Simulation summary

## ZrTa<sub>3</sub>Ga<sub>2</sub> (space group Fmm2)
PET-OMat-S (machine-learned potential) results
B<sub>0</sub>: 156 GPa

## ε-InSe (space group P-6m2)
vdW-DF2 results
remark: without LO-TO splitting
top zone-centre optical mode: 195 1/cm
experiment: highest zone-centre phonon = 226 cm⁻¹ (Raman scattering)

## Sr<sub>2</sub>ScBiO<sub>6</sub> (space group R-3)
optPBE-vdW results
mean atomic volume: 14.4 A^3/atom

## LaPdMnGe<sub>2</sub> (space group F222)
HISS results
total magnetic moment per atom: 0.89 μB per atom